Simulation summary

Q: What does DFT-PBEsol give for AuCdSb [P2_13]?
A: The electronic density of states near the Fermi level (within about 0.4 eV) is 0.416 states/eV per atom.

Q: What does vdW-DF give for ordered BaNa2SnSe0.5S2.5Te [Cm]?
A: The hole eff. mass (directional harmonic avg.) is 1.304 m_e.

Q: What does rSCAN give for Rb2AgBr7 [I4/mmm] (remark: doubtful: it includes the strain energy of another functional's geometry)?
A: The formation energy is -1.01 eV per atom.

Q: What does DFT-PBEsol give for BaCaNH [P6_3mc] (+2.4% strain along [0001], no Poisson relaxation) (remark: doubtful: two programs disagree under PBEsol)?
A: The hole eff. mass (directional harmonic avg.) is 1.724 m_e.

Q: What does RPA@r2SCAN give for PtCu3 [Pmm2]?
A: The formation energy is -0.12 eV per atom.
Measurements on PtCu3 (Pm-3m) find a formation enthalpy of -0.112 eV per atom.

Q: What does DFT-HSE06 give for NbAlN [P4/nmm]?
A: The formation energy is -0.60 eV per atom.

Q: What does optB88-vdW give for ordered Ba0.2Ca0.8Te0.6Se0.4 [Cm]?
A: The computed E_g^dir is 2.307 eV.

Q: What does TPSS give for Au2HgSiSe4 [Pmn2_1] (remark: doubtful: it includes the strain energy of another functional's geometry)?
A: The formation energy is -0.12 eV per atom.

Task: estimate the CHGNet 0.3.0 (machine-learned potential) result for Mg4HgPbSe4Te2 [Cm] (ε_biax = -1.5% in the (010) plane).
Answer: E_strained − E_unstrained 0.872 meV atom⁻¹ and ⟨σ_∥⟩ (tension positive) -0.287 GPa

Task: estimate the DFT-PBEsol result for Au3Cu [Pm-3m] (ε_biax = -1% in the (110) plane).
Answer: E_strained − E_unstrained 1.390 meV atom⁻¹ and ⟨σ_∥⟩ (tension positive) -1.675 GPa

Q: What does SevenNet-l3i5 (machine-learned potential) give for Ag7Ni2Sn2Sb [P-3m1] (at 12 GPa)?
A: The V/N is 16.4 A^3/atom.

Task: estimate the PET-MAD-S 1.6 (machine-learned potential) result for SrPb2SnTe3S [Pm].
Answer: Hill-averaged shear modulus G_H 17.75 GPa, VRH Young's modulus 45.20 GPa, Poisson's ratio (Voigt–Reuss–Hill average) 0.273, longitudinal wave velocity of the polycrystalline aggregate 2.985 km s⁻¹, polycrystalline transverse sound velocity 1.667 km s⁻¹ and Debye temperature (elastic) 171.1 K

Task: estimate the DFT-r2SCAN result for SrCaAgMg [Cm].
Answer: longitudinal wave velocity of the polycrystalline aggregate 3.280 km s⁻¹, polycrystalline transverse sound velocity 1.559 km s⁻¹ and Debye temperature (elastic) 163.9 K

Task: estimate the DFT-r2SCAN result for HfAuAg4 [F-43m] (constrained to the HfAuCu4 lattice).
Answer: electronic density of states near the Fermi level (within about 0.2 eV) 0.543 states/eV per atom

Q: What does EAM (force field) give for Pt2FeNi [Imm2] (remark: doubtful: it relaxed to a cell whose proportions differ from the given one's by over 8%)?
A: The Hill-averaged shear modulus G_H is 53.24 GPa, the VRH Young's modulus is 148.8 GPa, the Poisson's ratio (Voigt–Reuss–Hill average) is 0.397, the longitudinal wave velocity of the polycrystalline aggregate is 4.271 km s⁻¹, the polycrystalline transverse sound velocity is 1.763 km s⁻¹ and the Debye temperature (elastic) is 257.8 K.

Task: estimate the PET-OMAD-S (machine-learned potential) result for BaSrCuP2 [Cmc21] (-1% biaxial strain in the (001) plane).
Answer: V/N 25.5 A^3/atom

Task: estimate the OFR2 result for Cs2TeAt6 [I4/m] (constrained to the Rb2TeAt6 lattice) (remark: doubtful).
Answer: hole eff. mass (directional harmonic avg.) 1.056 m_e

Task: estimate the DFT-r2SCAN result for Ca2PdAu3Al2 [P3m1].
Answer: electronic density of states near the Fermi level (within about 0.2 eV) 0.449 states/eV per atom, Hill-averaged shear modulus G_H 28.81 GPa, VRH Young's modulus 74.47 GPa, c11 132.0 GPa, c12 73.43 GPa and c13 39.23 GPa

Q: What does DFT-PBEsol give for KGeBiI6 [P312] (remark: doubtful)?
A: The hole eff. mass (directional harmonic avg.) is 3.310 m_e.

Task: estimate the DFT-r2SCAN result for Ti5Pd [P4/mmm] (-0.8% uniaxial strain along [001]).
Answer: average Poisson strain 0.332 %

Task: estimate the DFT-r2SCAN result for hexagonal perovskite BaNiO3 (ε_biax = -2% in the (0001) plane).
Answer: hole eff. mass (directional harmonic avg.) 1.802 m_e and ⟨σ_∥⟩ (tension positive) -5.058 GPa

Q: What does rev-vdW-DF2 give for SnZnSe2 [P3m1] (remark: doubtful: the gap is so narrow that the bands may be inverted)?
A: The hole eff. mass (directional harmonic avg.) is 0.130 m_e.

Q: What does r2SCAN+SOC give for Sc4LiCu2Zn [R-3m]?
A: The V/N is 18.0 A^3/atom.

Q: What does DFT-PBEsol give for ScNi2InN [P4/mmm]?
A: The bulk modulus is 152 GPa.

Q: What does DFT-r2SCAN give for FeRuZn6 [Cmcm]?
A: The first-shell Zn bond distance (max.) is 2.764 Å.

Task: estimate the PET-MAD-S 1.6 (machine-learned potential) result for Cs4TlBi3 [Pmm2] (remark: without LO-TO splitting).
Answer: highest phonon wavenumber at q = 0 (without LO–TO splitting) 105 1/cm

Task: estimate the r2SCAN+rVV10 result for Pd2Se3 [R-3m] (constrained to the Pd2Te3 lattice).
Answer: computed VBM–CBM gap 0.00 eV

Q: What does DFT-PBEsol give for NaNbI5Cl [P1]?
A: The formation energy is -0.93 eV per atom.

Task: estimate the DFT-PBEsol result for Fe5PdNi6 [Cmmm] (-4.5% strain along [100], no Poisson relaxation).
Answer: avg. NN distance r_NN 2.417 Å, distance from nickel to the closest atom in its first coordination shell 2.392 Å and first-shell Ni bond distance (max.) 2.598 Å

Task: estimate the vdW-DF-cx result for N [P-1] (at 3 GPa).
Answer: electron band mass 1.14 m_e

Q: What does DFT-r2SCAN give for CeCu2Si2 [I4/mmm] (at 8 GPa) (remark: without LO-TO splitting)?
A: The highest phonon wavenumber at q = 0 (without LO–TO splitting) is 472 1/cm.

Task: estimate the DFT-HSE06 result for CdS [R3m] (at 6 GPa).
Answer: computed E_g^dir 2.359 eV and hole eff. mass (directional harmonic avg.) 0.398 m_e
In experiments on CdS (P63mc) at ambient pressure, the band gap is 2.58 eV (at 1.3 K) and the hole mass is 0.8 m_e (density-of-states).